Computed values

lead magnesium fluoride Pb2MgF6 (P-3m1, No. 164), in the unit cell of Ca2MgF6 / PBE / theoretical band gap Eg: 4.49 eV
Ge2PBr, 2D sheet, strained -1% along both in-plane axes / LDA / theoretical band gap Eg: 1.08 eV
barium zirconium titanium oxide Ba3ZrTi2O9 (Pmm2, No. 25) / rev-vdW-DF2 / theoretical minimum direct energy gap: 2.552 eV
Ge5Si7 (P3m1, No. 156) / revPBE / hole conductivity effective mass (directional harmonic mean): 0.130 m0
Li2TaSbO6 (R3, No. 146) / PBEsol+U (remark: doubtful) / hole conductivity effective mass (directional harmonic mean): 1.797 m0
cesium antimonide Cs3Sb (P63/mmc, No. 194) / PBEsol / volume per atom: 49.0 Å³/atom
scandium indium aluminum nitride ScIn2AlN4 (Cmmm, No. 65) / PBEsol / volume per atom: 11.3 Å³/atom
BiSb3Se2Te4, 2D sheet / PBE / conduction band minimum below the vacuum level: 4.29 eV
FeNiHgPb intermetallic (P4mm, No. 99) / PET-OMat-S (machine-learned potential) / wavenumber of the lowest-lying optical phonon at the Brillouin zone centre (negative if imaginary): 53.08 cm^-1
tantalum carbide Ta3C2 (R3m, No. 160) / PBE (remark: without LO-TO splitting) / highest Γ-point phonon frequency: 648 cm^-1
PbAl2ZrO6 (Imm2) / PBE (remark: doubtful: it includes the strain energy of another functional's geometry) / E_f: -2.56 eV per atom
scandium indium aluminum nitride ScInAl2N4 (P4/mmm, No. 123) / AM05 (remark: doubtful) / electron effective mass: 0.26 m0
cobalt nickel silicide CoNi3Si8 (Cmmm, No. 65) / PBE / density of states N(E) averaged over approximately EF ± 0.4 eV: 0.194 states/eV per atom
LaYO3 (P3m1), +2.4% uniaxial strain along [1-100] / HSE06@PBE / theoretical minimum direct energy gap: 6.255 eV
platinum palladium silicide Pt5Pd3Si8 (Pm, No. 6), under 4.5 GPa pressure / PBEsol / cell length a: 5.517 Å / b: 3.533 Å / lattice parameter c: 11.85 Å / theoretical density: 10.92 g/cm3 / avg. NN distance rNN: 2.416 Å / minimum first-shell distance around Pd: 2.411 Å
TiSiO4 (P-3m1, No. 164), in the unit cell of GeSiO4 / PBEsol+U (remark: doubtful) / hole conductivity effective mass (directional harmonic mean): 1.201 m0
clinopyroxene CaCoSi2O6, +2% uniaxial deformation along [010] / PBEsol / cell length a: 9.803 Å / b: 9.016 Å / lattice parameter c: 5.167 Å / theoretical density: 3.788 g/cm3 / avg. NN distance rNN: 1.736 Å / minimum first-shell distance around Ca: 2.317 Å [measured: CaCoSi2O6 (C2/c): a = 9.806, b = 8.952, c = 5.245 Å (powder X-ray diffraction, on the paper's own axes)]
B2 CoFe (Pm-3m) / PBEsol / density of states N(E) averaged over approximately EF ± 0.2 eV: 0.760 states/eV per atom / avg. Fermi velocity vF: 3.703 10⁵ m/s / spin polarization ratio near the Fermi energy: -59.31 % / largest local magnetic moment (spin contribution): 2.714 μ_B [measured: ordered moment = 2.9 μB (for Fe, ordered alloy, neutron diffraction and magnetometer)]
layered hexagonal AlN, initial space group P63/mmc / PBEsol (remark: doubtful) / static relative permittivity: 19.2 [measured: AlN (phase not stated): static permittivity = 8.5 (ceramic, solid-phase sintered)]
Na4Au3 (Cmmm), +1% biaxial strain in the (001) plane / revPBE / density of states N(E) averaged over approximately EF ± 0.2 eV: 0.259 states/eV per atom
CdMnSSe (Cm, No. 8), under +2.4% shear between [010] and [001] / PBEsol / magnetic moment: 0.00 Bohr magnetons per atom
CoNiSi2 (Pmm2) / PBEsol / largest Co–ligand distance in the first coordination shell: 2.866 Å
cadmium mercury selenide CdHgSe2 (P-4m2, No. 115) / RPBE / volume per atom: 31.7 Å³/atom
lead titanium niobium oxide Pb2TiNbO6 (P4/mmm, No. 123), in the unit cell of Pb2TiVO6 / r2SCAN / theoretical band gap Eg: 0.00 eV
magnesium cadmium sulfide MgCdS10 (C2/m, No. 12) / LDA (remark: doubtful: it includes the strain energy of another functional's geometry) / E_f: -0.20 eV per atom
calcite-type ZnCO3, biaxial ε∥ = +0.5%, (0001) plane / PBEsol (remark: without LO-TO splitting) / highest Γ-point phonon frequency: 1400 cm^-1 [measured: unstrained ZnCO3 (R-3c): highest zone-centre phonon = 1408 cm⁻¹ (powder, Raman)]
Hf2Zr5N7 (C2/m) / LDA / density of states N(E) averaged over approximately EF ± 0.4 eV: 0.314 states/eV per atom
Sb2STe2, 2D sheet / PBE (remark: doubtful) / E_vac − E_VBM: 5.62 eV
strontium hafnium tin oxide Sr2HfSnO6 (I4/m, No. 87) / PBE (remark: doubtful) / hole conductivity effective mass (directional harmonic mean): 2.012 m0
titanium oxide TiO2 (P6222, No. 180) / r2SCAN (remark: doubtful) / hole conductivity effective mass (directional harmonic mean): 1.735 m0 [measured: TiO2 (anatase, I41/amd): hole mass = 0.8 m_e]
PbS2O5 (P21/c), +1% biaxial strain in the (001) plane / PBEsol / hole conductivity effective mass (directional harmonic mean): 1.595 m0 / elastic strain energy: 0.128 meV atom⁻¹ / average in-plane stress (tensile positive): 0.531 GPa
Y2Mg3Cd5 (Amm2) / PET-OMat-S (machine-learned potential) / E_f: -0.08 eV per atom